First-principles data

| Compound | Space group | Case | Method | Remark | Result | expt. |
|---|---|---|---|---|---|---|
| In$_{6}$O$_{8}$TaV | Pmm2, orthorhombic | +1.6% biaxial strain parallel to (001) | DFT-r2SCAN | - | cell volume per atom 19.4 Å^3/atom | - |
| Ga$_{2}$In | I4/mmm, tetragonal | - | MACE-MPA-0 (machine-learned potential) | doubtful: it relaxed to a cell whose proportions differ from the given one's by over 8% | G$_{VRH}$ 5.28 GPa; E$_{Hill}$ 15.24 GPa; stiffness matrix element C11 53.60 GPa; stiffness matrix element C12 45.64 GPa; stiffness matrix element C13 42.92 GPa; stiffness matrix element C33 45.45 GPa | - |
| gurimite (barium orthovanadate) | - | +2% biaxial strain parallel to (0001) | r2SCANh | - | calculated direct band gap 5.263 eV | unstrained Ba3V2O8 (R-3m): band gap 3.57 eV (powder, UV-vis diffuse reflectance) |
| Ag$_{3}$Co$_{3}$NiRu | P1, triclinic | P1-type order, 47% pairs of dissimilar atoms | DFT-r2SCAN | doubtful | cell volume per atom 13.8 Å^3/atom | - |
| LiGe2 | R-3m | +2% uniaxial strain along [0001] | DFT-r2SCAN | doubtful | cell parameter along the c axis 13.59 Å; minimum first-shell distance around Li 2.767 Å; maximum distance from Li to its first-shell neighbors 2.869 Å | - |
| Hf$_{3}$NbO$_{8}$ | Cmmm, orthorhombic | under uniaxial strain of +4.5% in the [010] direction | DFT-r2SCAN | doubtful | total energy per atom referenced to zero strain 31.22 meV atom⁻¹ | - |
| hcp elemental tin | - | - | DFT-PBEsol | - | D(E) averaged from about 0.2 eV below to about 0.2 eV above E$_{F}$ 0.498 states/eV per atom; average band velocity magnitude at E$_{F}$ 12.78 10⁵ m/s; relative energy (diamond lattice taken as zero) -7.63 meV atom⁻¹ | - |
| chalcopyrite magnesium silicon diphosphide | - | [100] axis strained by +1%, remaining dimensions unchanged | PET-OMAD-S (machine-learned potential) | - | total energy per atom referenced to zero strain 0.790 meV atom⁻¹; σ$_{uniaxial}$ (tensile > 0) 1.188 GPa | - |